DFT results

[r2SCAN] Sc5CuIn4 in P4/mmm: mean atomic volume = 21.3 Å^3/atom
[r2SCAN] La2AgAu4Ga3 in P-4m2: mean atomic volume = 21.3 Å^3/atom
[r2SCAN] Pt3Ga7 in Im-3m: mean atomic volume = 17.0 Å^3/atom
[r2SCAN+rVV10] C12H14CuN4O5 in No. 5: mean atomic volume = 9.1 Å^3/atom; vs experiment: volume = 9.43 Å³/atom (293 K, diffraction)
[r2SCAN+rVV10] TlICl4 in No. 70: mean atomic volume = 31.6 Å^3/atom
[r2SCAN+U] Fr3WF8 in No. 121: mean atomic volume = 20.3 Å^3/atom
[r2SCAN+rVV10] MnSe2 (manganese diselenide) in No. 166: mean atomic volume = 21.5 Å^3/atom; vs experiment: MnSe2 (Pa-3): volume = 22.02 Å³/atom (diffraction)
[r2SCAN] YScCu2 in No. 123: mean atomic volume = 18.9 Å^3/atom
[r2SCAN+rVV10] Na2Ag2Br5 in No. 46: mean atomic volume = 28.0 Å^3/atom
[r2SCAN+U] La5MnOs3O16 in P-1: mean atomic volume = 13.0 Å^3/atom
[r2SCAN] Sc5Ni2Ru in No. 140: mean atomic volume = 18.4 Å^3/atom
[r2SCAN] VIr3Ga2 in P4/mmm: mean atomic volume = 13.8 Å^3/atom
[r2SCAN] Pb2TiO(SeO3)2ClF in P21: mean atomic volume = 16.1 Å^3/atom; vs experiment: volume = 15.90 Å³/atom (293 K, diffraction)
[r2SCAN] La2VIr3Ge4 in No. 115: mean atomic volume = 19.1 Å^3/atom
[r2SCAN] CaTi2Ir3 in No. 123: mean atomic volume = 16.5 Å^3/atom
[r2SCAN+rVV10] C6H8FNO2 in No. 76: mean atomic volume = 8.0 Å^3/atom; vs experiment: volume = 8.45 Å³/atom (150 K, diffraction)
[r2SCAN+rVV10] C6H2N2S2 in No. 2: mean atomic volume = 13.3 Å^3/atom; vs experiment: volume = 14.27 Å³/atom (296 K, diffraction)
[r2SCAN] La2Ni3 in No. 71: mean atomic volume = 19.0 Å^3/atom; vs experiment: La2Ni3 (Cmce): volume = 19.68 Å³/atom (diffraction)
[r2SCAN] LiZr2N3 in Immm: mean atomic volume = 11.7 Å^3/atom
[r2SCAN] Pd8CuAs2 in No. 8: mean atomic volume = 15.2 Å^3/atom
[r2SCAN] La2CoNi2 in No. 12: mean atomic volume = 21.0 Å^3/atom
[r2SCAN] Ca6MgIn in No. 139: mean atomic volume = 36.1 Å^3/atom
[r2SCAN] MgTaVO6 in No. 102: mean atomic volume = 10.6 Å^3/atom
[r2SCAN+rVV10] C5H4AgF3N2O3S in No. 15: mean atomic volume = 11.5 Å^3/atom